According to PBEsol, InGaAl4N6 (indium gallium aluminum nitride) (P3m1, #156) (at 7.5 GPa) has a directionally averaged hole effective mass (harmonic mean) of 0.797 m0.

At the rev-vdW-DF2 level, a two-dimensional crystal of CaH4ZnO4 (-0.5% equibiaxial in-plane strain) (remark: doubtful) shows a directionally averaged hole effective mass (harmonic mean) of 1.256 m0.

According to PBEsol, LiLaHfTiO6 (F-43m, #216) (remark: doubtful) has a directionally averaged hole effective mass (harmonic mean) of 1.404 m0.

According to PBEsol, Zn2ZrSiO6 (R3, #146) has a directionally averaged hole effective mass (harmonic mean) of 2.961 m0.

According to PBEsol, defect chalcopyrite ZnIn2Te4 (at 3 GPa) has a directionally averaged hole effective mass (harmonic mean) of 0.153 m0.

At the LDA level, a two-dimensional crystal of MgP2SnS6 shows a directionally averaged hole effective mass (harmonic mean) of 0.737 m0.

According to PBE, WMoO6 (tungsten molybdenum oxide) (Cmm2, #35) (-1% axial strain in the [100] direction) (remark: doubtful) has a directionally averaged hole effective mass (harmonic mean) of 1.672 m0.

According to LDA, Sn3Si5 (tin silicide) (P-43m, #215) has a directionally averaged hole effective mass (harmonic mean) of 0.178 m0, a G_VRH of 47.15 GPa, a modulus of elasticity (Hill average) of 116.3 GPa, a c11 of 119.2 GPa and a c12 of 49.33 GPa.

According to PBEsol, SnSi3O8 (C2, #5) (at 9 GPa) has a directionally averaged hole effective mass (harmonic mean) of 2.132 m0.

According to PW91, Ba3ZrTi2O9 (barium zirconium titanium oxide) (Cmmm, #65) (-1.6% axial strain in the [100] direction) (remark: doubtful) has a directionally averaged hole effective mass (harmonic mean) of 1.242 m0.

According to revPBE, a two-dimensional crystal of GeS (-2.4% equibiaxial in-plane strain) has a directionally averaged hole effective mass (harmonic mean) of 0.713 m0, an energy relative to the unstrained structure of 6.830 meV atom⁻¹ and a mean in-plane 2D stress (positive = tensile) of -1.018 N/m.

At the PBE level, In2GaAlN4 (indium gallium aluminum nitride) (P3m1, #156) (+2.4% axial strain in the [0001] direction) (remark: doubtful: the gap is so narrow that the bands may be inverted) shows a directionally averaged hole effective mass (harmonic mean) of 0.211 m0.

At the r2SCAN level, Lu4Ti3O12 (lutetium titanium oxide) (R-3, #148) (-3% biaxial strain parallel to (0001), zero out-of-plane strain) (remark: doubtful) shows a directionally averaged hole effective mass (harmonic mean) of 1.700 m0.

According to SCAN, MgTiO3 (P4mm) (at 5 GPa) has a directionally averaged hole effective mass (harmonic mean) of 1.642 m0.

At the PBE level, InAlN2 (P-6m2) (on the lattice of ScAlN2) shows a directionally averaged hole effective mass (harmonic mean) of 0.606 m0.

According to PBEsol, zircon-type ZrSiO4 (+0.75% axial strain in the [001] direction) (remark: doubtful: the differences between the cells may be largely numerical noise or rounding) has a directionally averaged hole effective mass (harmonic mean) of 2.268 m0.

At the PBE level, HfWO5 (hafnium tungsten oxide) (Pmc2_1, #26) (constrained to the TiWO5 lattice) (remark: doubtful) shows a directionally averaged hole effective mass (harmonic mean) of 5.032 m0.

According to LDA, ZrTi3O8 (Cm) (+1.6% biaxial strain in the (100) plane) (remark: doubtful) has a directionally averaged hole effective mass (harmonic mean) of 4.918 m0.

As measured, CrSi2 (P6422) has a hole mass of 3.2 m_e (C40, density-of-states). At the PBEsol level, C40 CrSi2 shows a directionally averaged hole effective mass (harmonic mean) of 1.052 m0.

According to rev-vdW-DF2, GeBi2SeTe3 (R3m, #160) has a directionally averaged hole effective mass (harmonic mean) of 0.188 m0.

According to PBE+D3, In2AlP2As (P3m1, #156) has a directionally averaged hole effective mass (harmonic mean) of 0.128 m0, a G_VRH of 32.36 GPa, a modulus of elasticity (Hill average) of 83.15 GPa, a c11 of 113.6 GPa and a c12 of 42.03 GPa.

In experiments on InP (F-43m), the shear modulus is 33 GPa and the Young's modulus is 95 GPa (polycrystal). In experiments on InP (P63mc), the hole mass is 0.25 m_e (nanostructure, in the basal plane, magneto-photoluminescence up to 29 T). At the PBEsol level, wurtzite InP (P6_3mc, #186) shows a directionally averaged hole effective mass (harmonic mean) of 0.143 m0, a G_VRH of 31.95 GPa, a modulus of elasticity (Hill average) of 82.66 GPa, a c11 of 113.1 GPa and a c12 of 48.97 GPa.

At the PBE level, SnO2 (tin oxide) (I-4, #82) (remark: doubtful) shows a directionally averaged hole effective mass (harmonic mean) of 9.067 m0.

According to PBEsol, TiNiGe half-Heusler has a directionally averaged hole effective mass (harmonic mean) of 0.871 m0, a G_VRH of 90.40 GPa, a modulus of elasticity (Hill average) of 228.2 GPa, a c11 of 263.9 GPa and a c12 of 108.2 GPa.

According to r2SCAN, cristobalite-type BPO4 (+1% strain along [100], no Poisson relaxation) (remark: doubtful) has a directionally averaged hole effective mass (harmonic mean) of 3.681 m0.

According to LDA, Sc3GaO6 (scandium gallium oxide) (R3, #146) (at 4 GPa) (remark: doubtful) has a directionally averaged hole effective mass (harmonic mean) of 1.377 m0.

According to PBEsol, CsCuCl3 (cesium copper chloride) (C222_1, #20) (+1% biaxial strain parallel to (001), zero out-of-plane strain) has a directionally averaged hole effective mass (harmonic mean) of 2.548 m0, an energy relative to the unstrained structure of 0.308 meV atom⁻¹ and a ⟨σ_∥⟩ (tension positive) of 0.372 GPa.

Measurements on unstrained TiO2 (anatase, I41/amd) find a hole mass of 0.8 m_e. According to PBE, TiO2 (titanium oxide) (Fd-3m, #227) ((001) in-plane biaxial strain of -2.4%) (remark: doubtful) has a directionally averaged hole effective mass (harmonic mean) of 1.293 m0.

At the PBEsol level, GeSiO4 (P21/c) (+1.5% uniaxial strain along [001]) shows a directionally averaged hole effective mass (harmonic mean) of 1.294 m0, an energy relative to the unstrained structure of 1.796 meV atom⁻¹ and a longitudinal stress in uniaxial tension (+) or compression (−) of 4.766 GPa.

In the lab, WS2 (single layer, P63/mmc) shows a hole mass of 0.4 m_e (monolayer, film, 110 K, ARPES). At the GFN1-xTB (tight binding) level, WS2 (tungsten sulfide) (P6_3/mmc, #194) (+4.5% shear deformation between [11-20] and [0001]) shows a directionally averaged hole effective mass (harmonic mean) of 0.635 m0, an energy relative to the unstrained structure of 1.228 meV atom⁻¹ and a shearing stress of 0.465 GPa.

According to r2SCAN, Mg3Cd3Zn2O8 (magnesium cadmium zinc oxide) (Pmm2, #25) has a directionally averaged hole effective mass (harmonic mean) of 2.139 m0.

At the rev-vdW-DF2 level, GePbO2 (P4mm, #99) shows a directionally averaged hole effective mass (harmonic mean) of 1.103 m0.